A sheet of NbS4Sn was studied in PBEsol, where its vacuum work function equals 6.10 eV.
Within LAK, a sheet of ordered Mo0.25W0.75Se2 (using the MoW3S8 cell parameters) is found to have an electron effective mass of 1.21 m_0.
Mg4SnSiO8 (P3m1) (+1.5% uniaxial strain along [0001], other dimensions held) was studied in PBEsol, where its electron effective mass equals 0.40 m_0.
Within r2SCAN, Pb2Se6TiV (Pmm2) is found to have a calculated bandgap of 0.00 eV.
VWO5 (I4mm) was studied in PBEsol, where its a-axis lattice constant equals 5.087 Å, its cell length c equals 8.924 Å, its D_calc equals 4.526 g/cm³, its average nearest-neighbor distance ⟨d_NN⟩ equals 1.813 Å, its shortest V–X distance (X in the first shell) equals 1.786 Å and its maximum first-shell bond length around vanadium equals 1.825 Å.
LuInGaAlO6 (Cm) (+2.4% uniaxial strain along [010]) was studied in PET-OMAD-S (machine-learned potential), where its E_strained − E_unstrained equals 2.818 meV per atom and its stress along the uniaxial loading direction (positive for tension) equals 3.244 GPa.
Within HSE06@PBE, GeSi5 (P3m1) (biaxial ε_∥ = +1%, (0001) plane) is found to have a calculated minimum direct band gap of 1.171 eV.
A sheet of HfSeTe was studied in rSCAN, where its conduction band minimum below the vacuum level equals 4.78 eV.
Within PBE, Ag2Hg (P6/mmm) is found to have a volume per atom of 19.6 A^3/atom.
Ruddlesden-Popper O4Sr2Zr (I4/mmm) (at a pressure of 12 GPa) was studied in rVV10 (remark: doubtful), where its hole eff. mass (directional harmonic avg.) equals 1.276 m_0.
ordered KAgSe0.5Te0.5 (P4mm) was studied in WC, where its hole eff. mass (directional harmonic avg.) equals 0.281 m_0.
TaMoPt4Si6 (Pm) (+1.6% uniaxial strain along [001]) was studied in LDA, where its calculated bandgap equals 0.00 eV.
Mn2TlV (Fm-3m) was studied in BLYP (remark: doubtful), where its total magnetic moment per atom equals 1.12 Bohr magnetons per atom.
CCo4NNi4 (P4/mmm) was studied in MACE-MPA-0 (machine-learned potential), where its VRH shear modulus G equals 81.07 GPa, its Young's modulus E in the Hill approximation equals 215.4 GPa, its C11 equals 371.2 GPa, its C12 equals 127.7 GPa, its C13 equals 131.9 GPa and its C33 equals 361.6 GPa.
beryllium (P63/mmc) (biaxial ε_∥ = -1.6%, (0001) plane) was studied in AM05, where its density of states within about 0.2 eV of the Fermi energy equals 0.064 states/eV per atom, its E_strained − E_unstrained equals 4.448 meV per atom and its average in-plane stress (tensile positive) equals -6.311 GPa.
Within MACE-MPA-0 (machine-learned potential), K2TaBiO6 (Amm2) is found to have a VRH shear modulus G of 60.90 GPa, a Young's modulus E in the Hill approximation of 147.6 GPa, a Voigt-Reuss-Hill Poisson ratio ν_VRH of 0.212, an aggregate compressional wave velocity V_P of 5.076 km s⁻¹, a polycrystalline shear wave velocity of 3.070 km s⁻¹ and a Debye temperature from elastic constants of 414.3 K.
Within r2SCAN, Se8Ta3W (Cmmm) is found to have a density of states within about 0.4 eV of the Fermi energy of 0.558 states/eV per atom.
Within PBEsol, PtIr2Al6 (Pmmm) (-0.5% biaxial strain in the (001) plane) is found to have a volume per atom of 16.9 A^3/atom.
Al2BaHfO6 (P4/mmm) was studied in PBEsol, where its electron effective mass equals 0.53 m_0.
Within LDA, PbS2Sn (P-1) is found to have a ΔH_f of -0.56 eV atom⁻¹.
fluorite-type CoSi2 (Fm-3m) (-0.5% biaxial strain in the (001) plane) was studied in MACE-MPA-0 (machine-learned potential), where its volume per atom equals 12.9 A^3/atom. When unstrained CoSi2 (Fm-3m) is measured, the volume is 12.87 Å³/atom (diffraction).
Within vdW-DF, Cl2N2NbW (Cm) is found to have a ΔH_f of -0.75 eV atom⁻¹.
TaWNb (P3m1) was studied in PET-OMat-S (machine-learned potential), where its lowest optical phonon frequency at Γ (imaginary shown as negative) equals 75.97 cm⁻¹.
A sheet of AsScSe2Te (using the ScSbSe2Te cell parameters) was studied in r2SCAN (remark: doubtful), where its VBM depth below vacuum equals 5.16 eV.